First-principles data

Task: estimate the r2SCAN+D4 result for P₃N₃Cl₈ (P1).
Answer: net magnetization 0.0 μB per atom

Task: estimate the PBEsol result for Zr₁₅O₂ (P3̄).
Answer: mean atomic volume 20 Å^3/atom

Task: estimate the r2SCAN+U result for NiMnO(PO4) (C2/c).
Answer: maximum spin polarization of the current over all directions 0.0 %, maximal altermagnetic spin-splitting energy 0.00 eV, mean altermagnetic band splitting 0.000 eV and energy gain of the most stable altermagnetic configuration over the lowest non-altermagnetic one -15.1 meV per magnetic atom

Task: estimate the r²SCAN result for Ni₃Li₂O₆ (C2/m).
Answer: largest site-resolved magnetic moment 1.58 μ_B, magnetic polarization J 0.00 T and min(E_non-FM) − E_FM -7 meV per magnetic atom

Task: estimate the r2SCAN+rVV10 result for Cu3PS4 (Pmn21).
Answer: mass density 4.29 g/cc and cohesive energy of the solid 3.91 eV/atom

Q: What does r²SCAN give for Na3MgNi4O8 (P2/m)?
A: The mean atomic volume is 10 Å^3/atom.

Task: estimate the r²SCAN result for PtThLu (Fmmm).
Answer: mass density 13.07 g/cc, decomposition energy ΔE_d (compound minus competing phases) 133 meV/atom, cohesive energy of the solid 6.15 eV/atom and DOS at E_F 0.77 per eV per atom

Q: What does r²SCAN give for Ru₂BaO₆ (P6₃/mcm)?
A: The mean atomic volume is 15 Å^3/atom.

Q: What does r²SCAN give for Ho₃NdS₆ (P2₁/m)?
A: The mean atomic volume is 23 Å^3/atom.

Q: What does LDA give for KLaCu2Sb2 (P-3m1)?
A: The mass density is 6.02 g/cc and the DOS at E_F is 0.203 per eV per atom.

Q: What does G0W0 from r2SCAN, before the exciton give for TaCsCl₆ (C2/c)?
A: The computed G0W0 band gap without excitonic effects is 5.40 eV.

Task: estimate the a study of an altermagnet's splitting in HSE06 (with r2SCAN's k-mesh correction) result for TiVO₅P (C2/c) (remark: from a coarse k-mesh).
Answer: mean AM spin splitting at the HSE06 level 0.052 eV

Q: What does r2SCAN+U+rVV10 give for NaLaFeO4 (P4/nmm)?
A: The mean atomic volume is 13 Å^3/atom.

Task: estimate the r²SCAN result for ScLuO₃ (R3c).
Answer: mass density 7.10 g/cc, decomposition energy ΔE_d (compound minus competing phases) 39 meV/atom and cohesive energy of the solid 7.20 eV/atom

Task: estimate the r2SCAN+rVV10 result for ScBr₂Cl (C2/m).
Answer: mean atomic volume 29 Å^3/atom

Task: estimate the r²SCAN result for AlMnAu₂ (P4/mmm).
Answer: net magnetization 0.0 μB per atom
As measured, AlMnAu2 (L2_1, Fm-3m) has a saturation moment per atom of 1.05 μB.

Q: What does r2SCAN+rVV10 give for Cu₂Ca₂Li₃As₃ (P6₃/mmc)?
A: The E_f is -0.9 eV/atom.

Task: estimate the r²SCAN result for Al₃AgGd (I4mm).
Answer: mean atomic volume 20 Å^3/atom

Task: estimate the HSE06 result for Cu3ScS3 (P-31m).
Answer: computed bandgap energy 2.1 eV
In the lab, Cu3ScS3 (trigonal, P-3) shows a band gap of 1.86 eV (thermal gap from conductivity).

Q: What does PBE give for VLiCs₂O₄ (F4̄3m)?
A: The mean atomic volume is 19 Å^3/atom.
In the lab, VLiCs2O4 (Cmc21) shows a volume of 19.02 Å³/atom (diffraction).

Q: What does PBE give for Ir₅Ru₂Cr (Cmmm)?
A: The bulk modulus K is 315 GPa.

Q: What does r2SCAN+U give for VCoO₄ (I4̄)?
A: The computed bandgap energy is 1.5 eV.

Task: estimate the r²SCAN result for RuCoThB₂ (C2/c).
Answer: mean atomic volume 14 Å^3/atom

Q: What does r2SCAN+U give for HfCrRbF₇ (C2/m)?
A: The mass density is 4.98 g/cc and the decomposition energy ΔE_d (compound minus competing phases) is 17 meV/atom.

Q: What does PBE give for PtRb₂As₂ (Cmcm)?
A: The mass density is 5.34 g/cc and the cohesive energy of the solid is 3.10 eV/atom.

Q: What does r²SCAN give for CrYOTe₂ (C2/m)?
A: The E_f is -1.7 eV/atom.

Q: What does r2SCAN+U give for WCl₃ (P6₃/mcm)?
A: The computed bandgap energy is 3.9 eV.

Task: estimate the r²SCAN result for VTh₂CrS₆ (P2₁/c).
Answer: largest site-resolved magnetic moment 3.22 μ_B, magnetic polarization J 0.00 T and min(E_non-FM) − E_FM -13 meV per magnetic atom

Task: estimate the r²SCAN result for ordered Mg₀.₈₇₅Zn₀.₁₂₅ (Im3̄m).
Answer: mean atomic volume 21 Å^3/atom

Task: estimate the r²SCAN result for PtCeBa₂O₆ (Fm3̄m).
Answer: E_f -2.6 eV/atom

Q: What does r²SCAN give for hexagonal perovskite VBaS₃?
A: The mean atomic volume is 22 Å^3/atom.
Experimentally, VBaS3 (P63/mmc) has a volume of 21.97 Å³/atom (diffraction).

Q: What does r2SCAN+rVV10 give for Tl₃OBr (Pm3̄m)?
A: The E_f is -0.5 eV/atom.